Computed values

PtPdNa<sub>2</sub>P<sub>2</sub>S<sub>8</sub> in Fmmm, orthorhombic; DFT (LDA) (remark: doubtful: it includes the strain energy of another functional's geometry); E<sub>f</sub>: -0.63 eV atom⁻¹
In<sub>2</sub>La<sub>2</sub>TeSe<sub>3</sub> in Pm, monoclinic; DFT-PBEsol (remark: without LO-TO splitting); maximum zone-center phonon frequency (no LO-TO splitting): 180 cm⁻¹
Mg3Au2In in P4/mmm; SG4; bulk modulus B<sub>0</sub>: 70 GPa
Ba2SrPbSe4 in P2/m; DFT-PBEsol; θ<sub>D</sub>^el: 215.2 K
intermetallic Sr<sub>2</sub>BaIn in P4mm, tetragonal; SevenNet-0 (machine-learned potential); minimum optical phonon frequency ω<sub>min</sub> at the Γ point (imaginary modes negative): 40.38 cm⁻¹
CdBe<sub>3</sub>S<sub>2</sub>Se<sub>2</sub> in R3m, rhombohedral; DFT-HSE06; computed band gap E<sub>g</sub>: 2.06 eV
KGaPH in P3m1; PET-MAD-S 1.6 (machine-learned potential); volume per atom: 19.8 A^3/atom
B<sub>3</sub>NP<sub>2</sub> in Imm2, orthorhombic, -3% uniaxial strain along [010]; GFN1-xTB (tight binding); computed minimum direct energy gap: 2.346 eV
palladium copper oxide PdCuO<sub>2</sub> in R-3m, rhombohedral; DFT-r2SCAN; density of states within about 0.2 eV of the Fermi energy: 0.790 states/eV per atom; ⟨v<sub>F</sub>⟩: 2.979 10⁵ m/s
In<sub>4</sub>GeS<sub>3</sub> in I4/mmm, tetragonal; HSE12; C<sub>33</sub>: 129.6 GPa; C<sub>44</sub>: 33.24 GPa; Poisson's ratio from the Hill-averaged bulk and shear moduli: 0.275; longitudinal sound speed in the polycrystalline material: 4.448 km s⁻¹; polycrystalline transverse sound velocity: 2.477 km s⁻¹; θ<sub>D</sub>^el: 293.2 K
intermetallic MoNi in P4/mmm, tetragonal, on the lattice of MoIr; DFT-HSE06 (remark: doubtful); net magnetic moment μ: 0.43 μB/atom
Ti<sub>4</sub>AsSbBi<sub>2</sub> in P2/m, monoclinic; DFT-HSE06; computed band gap E<sub>g</sub>: 0.00 eV
Al<sub>2</sub>SeSI<sub>2</sub> in P-1, triclinic; HSE06+D3 (remark: without LO-TO splitting); maximum zone-center phonon frequency (no LO-TO splitting): 461 cm⁻¹
titanium tin carbide Ti<sub>2</sub>SnC in R3m, rhombohedral, on the lattice of Ti2GaC; DFT (LDA); density of states within about 0.2 eV of the Fermi energy: 0.416 states/eV per atom; ⟨v<sub>F</sub>⟩: 4.602 10⁵ m/s
intermetallic PdAg<sub>5</sub> in Cmmm, orthorhombic, +2.4% biaxial strain in the (100) plane; LDA (VWN); computed band gap E<sub>g</sub>: 0.00 eV
Pb5Au2O8 in I4/mmm, on the lattice of Ba5Au2O8; DFT-HSE06; computed band gap E<sub>g</sub>: 0.93 eV
MnPb<sub>2</sub>O<sub>2</sub>Cl<sub>2</sub> in I4/mmm, tetragonal; DFT (LDA) (remark: doubtful: it includes the strain energy of another functional's geometry); E<sub>f</sub>: -1.43 eV atom⁻¹
Y<sub>4</sub>AsBiSb<sub>2</sub> in Cmmm, orthorhombic; DFT-r2SCAN; density of states within about 0.2 eV of the Fermi energy: 0.114 states/eV per atom
sodium strontium lead chloride Na<sub>2</sub>SrPbCl<sub>6</sub> in R3, rhombohedral, +1.12% shear strain between [11-20] and [1-100]; DFT-PBEsol (remark: without LO-TO splitting); maximum zone-center phonon frequency (no LO-TO splitting): 221 cm⁻¹
AlIn<sub>5</sub>N<sub>3</sub>P<sub>3</sub> in P3m1, trigonal; DFT (LDA); volume per atom: 18.8 A^3/atom
C49 TiSi2 in Cmcm, +3% uniaxial strain along [001]; rMS-RPBEl; volume per atom: 14.5 A^3/atom; vs observed: unstrained TiSi2 (Fddd): volume = 14.14 Å³/atom (diffraction)
3R-InSe, +1.5% shear strain between [1-100] and [0001]; DFT (LDA); computed minimum direct energy gap: 0.229 eV; vs observed: unstrained InSe (rhombohedral, R3m): smallest direct gap = 1.35 eV
intermetallic Ba<sub>3</sub>La in Cmmm, orthorhombic; DFT (LDA); E<sub>f</sub>: 0.13 eV atom⁻¹
half-Heusler PtYSb, -2.25% uniaxial strain along [111], other dimensions held; r2SCAN0; computed band gap E<sub>g</sub>: 1.50 eV; vs observed: unstrained PtYSb (F-43m): band gap = 0.16 eV (high-temperature resistivity)